trigonal InCuTiCl6 [P312, no. 149], +1.5% biaxial strain parallel to (0001) | BEEF-vdW | computed smallest direct gap: 0.517 eV
monoclinic C28H16N2 [C2/c, no. 15] | RS-DDH | computed smallest direct gap: 2.962 eV
trigonal YLuAl2O6 [P-3m1, no. 164], +2% [1-100] uniaxial strain, lateral dimensions fixed | revTPSS | computed smallest direct gap: 3.853 eV
BeHg2Zn2Se5 [R3m] | r2SCAN+rVV10 | computed smallest direct gap: 0.356 eV
Cd4STe3 [P-43m] | r2SCAN | computed smallest direct gap: 1.014 eV
cubic CsBaH3 [Pm-3m, no. 221] | HSE06+D3(BJ) | computed smallest direct gap: 3.147 eV
monoclinic Al2TeS4 [C2/m, no. 12], under +3% shear between [010] and [100] | rMS-RPBEl | computed smallest direct gap: 2.043 eV
Rb2KCu3Sb2 [R-3m] | r2SCAN+D3(BJ) | computed smallest direct gap: 1.498 eV
orthorhombic Zn2SbPO6 [Cmcm, no. 63] | PBEsol | computed smallest direct gap: 3.164 eV
monoclinic C10H4Cl2N4Se4 [P2_1/c, no. 14], with the lattice vectors of C10H4Cl2N4S4 | rVV10 | computed smallest direct gap: 1.135 eV
BaLaCuS2Se [Cmcm], -1.5% biaxial strain in the (100) plane | BLYP | computed smallest direct gap: 1.600 eV
triclinic C6H12N2O4 [P-1, no. 2], at p = 4 GPa | rVV10 (remark: doubtful: the cell isn't fully relaxed) | computed smallest direct gap: 2.994 eV
rhombohedral Li4SrAs2 [R-3m, no. 166] | DD-r2SCANH | computed smallest direct gap: 2.470 eV
β-SnSe [Cmcm, no. 63], -1% uniaxial deformation along [001] | r2SCAN+rVV10 | computed smallest direct gap: 0.540 eV; vs lab value: unstrained SnSe (orthorhombic (GeS-type, Pnma)): smallest direct gap 1.07 eV (single crystal, 20 K, photoreflectance)
CaCdC2O6 [R-3] | r2SCAN | computed smallest direct gap: 5.044 eV
trigonal WTi2S2Se4 [P3m1, no. 156], with the lattice vectors of WMo2S2Se4 | HSEsol | computed smallest direct gap: 0.735 eV
Na2CdSnSSe3 [Cm] | SCAN0 | computed smallest direct gap: 2.954 eV
HgGaCl4 [P-1], -2.4% uniaxial strain along [100] | GW (G0W0@r2SCAN) | computed smallest direct gap: 5.355 eV
rhombohedral CaS2C2O6Cl6 [R-3, no. 148] | LC-ωPBE | computed smallest direct gap: 12.47 eV
orthorhombic Ge2H6Cl5SeTa [Cmc2_1, no. 36] | PBEsol0+SOC | computed smallest direct gap: 4.146 eV
tetragonal Rb2GeBr4 [I4/mmm, no. 139] | HSE06 | computed smallest direct gap: 1.738 eV | hole mass (harmonic mean over directions): 0.173 m_e
Mg4Ta2O9 [P-3c1], P-3c1 order with 17% unlike pairs | HSE06@PBE | computed smallest direct gap: 4.303 eV
monoclinic Cs4CdZnSn2 [C2/m, no. 12] | WC | computed smallest direct gap: 0.393 eV
rhombohedral CdSiH6 [R-3, no. 148] | HSE06 (remark: doubtful) | computed smallest direct gap: 0.621 eV